DFT results

vdW-DF-cx gives the (001) surface of PdSn4 (Ccce) (9.6 Å film) (remark: doubtful: the cells may differ in a second way, such as a distortion that only some of them made, so their differences needn't come from the stated change) a work function φ of 4.32 eV.
DFT (LDA) gives a (100) thin film of VO2 (approximately 11 Å thick) a work function φ of 6.18 eV.
rev-vdW-DF2 predicts that a 2D sheet of rhombohedral PdPtSTe (R3m) (2 layers thick) (remark: doubtful) has a work function φ of 5.76 eV.
DFT-PBEsol predicts that the (110) surface of FeNiB (Fmmm) (3.6 Å film) has a work function φ of 4.61 eV.
DFT-r2SCAN predicts that monoclinic Ti5VC6(0 1 0) (C2/m) (4.5 Å thick) has a work function φ of 3.84 eV.
DFT (LDA) gives orthorhombic Ti3MoN2(1 0 0) (Imm2) (4.1 Å thick) a work function φ of 3.74 eV.
vdW-DF-C09 gives hexagonal NiS(10-10) (8.8 Å thick) a work function φ of 5.29 eV.
DFT-r2SCAN predicts that orthorhombic PdNiGe2(1 0 0) (Pmn21) (7.0 Å thick) has a work function φ of 4.59 eV.
DFT-PBE predicts that a 2D sheet of ZrTe5 (remark: doubtful) has a work function φ of 4.40 eV.
DFT-PBEsol gives tetragonal Zr3Ga2(1 0 0) (P4/mbm) (3.6 Å thick) a work function φ of 3.86 eV.
PBE+D3(BJ) predicts that a 2D sheet of tetragonal CuSnO2 (P4mm) (3 layers thick) (remark: doubtful: the k-mesh, or the interpolation on it, may be too coarse) has a work function φ of 4.95 eV.
DFT (LDA) predicts that tetragonal RuPd2NiGe2(0 0 1) (P-4m2) (6.4 Å thick) has a work function φ of 5.04 eV.
DFT (LDA) gives hexagonal TiAl(11-20) (P-6m2) (7.2 Å thick) a work function φ of 3.59 eV.
DFT (LDA) predicts that tetragonal LaFe2Si2(1 0 0) (I4/mmm) (4.1 Å thick) (remark: doubtful) has a work function φ of 4.03 eV.
DFT-PBEsol predicts that a (100) thin film of TaMoGe2Si2 (slab thickness of about 8 Å, indexed in the ordered cell, Ge atoms nearest the surface replaced with C) has a work function φ of 4.63 eV.
DFT-PBE predicts that cubic TiPtSi(1 1 0) (F-43m) (4.2 Å thick) has a work function φ of 4.11 eV.
DFT-PBEsol gives the (100) surface of WMoN2 (Pnnm) (4.9 Å film) a work function φ of 4.55 eV.
DFT-r2SCAN gives orthorhombic NbMo2(1 0 0) (Fmmm) (7.9 Å thick) a work function φ of 3.96 eV.
PBE+D3(BJ) gives the (001) surface of Sr2CuO4 (I4/mmm) (18.1 Å film) a work function φ of 3.84 eV.
Experiment gives Mn (α, I-43m) a work function of 3.83 eV. DFT-PBEsol gives cubic Mn(0 0 1) (Fm-3m) (3.5 Å thick) (remark: doubtful) a work function φ of 4.08 eV.
RPBE gives a (100) thin film of ordered Zr0.5Ti0.5Si (slab thickness of about 7 Å, indexed in the ordered cell, Ti atoms nearest the surface replaced with Hf) a work function φ of 3.42 eV.
DFT (LDA) gives NiAs-type NiTe(10-10) (6.9 Å thick) a work function φ of 4.69 eV.
WC predicts that a (100) thin film of Pt2Pd3 (approx. thickness: 8 Å, orientation: {211} (parent cubic basis)) has a work function φ of 5.27 eV.
DFT-PBE predicts that the (100) surface of WAlBi (I4mm) (5.3 Å film) has a work function φ of 3.90 eV.
Measurements on the (110) surface of Ta (Im-3m) find a work function of 4.8 eV (bcc, (110) face). DFT-PBEsol gives α-Ta(1 1 0) (7.0 Å thick) a work function φ of 4.88 eV.
PW91 predicts that rock salt InN(0 0 1) (Fm-3m) (11.8 Å thick) has a work function φ of 4.35 eV.
DFT-PBEsol predicts that CrB-type YGe(0 0 1) (11.9 Å thick) has a work function φ of 3.29 eV.
DFT-r2SCAN gives the (100) surface of PtPdSi (I-4m2) (6.0 Å film) (remark: doubtful) a work function φ of 4.91 eV.
WC predicts that tetragonal Ag2NiSn(1 0 0) (P4/nmm) (8.4 Å thick) has a work function φ of 4.48 eV.
PW91 predicts that tetragonal ZrS(0 0 1) (P4/nmm) (21.4 Å thick) has a work function φ of 3.31 eV.
DFT-PBEsol gives a (110) thin film of Sn (thickness ≈ 10 Å, In substituted for the outermost Sn) a work function φ of 4.05 eV.
As measured, the (111) surface of Al (Fm-3m) has a work function of 4.3 eV (single crystal, (111) face). DFT-r2SCAN predicts that fcc Al(1 1 1) (7.0 Å thick) has a work function φ of 3.92 eV.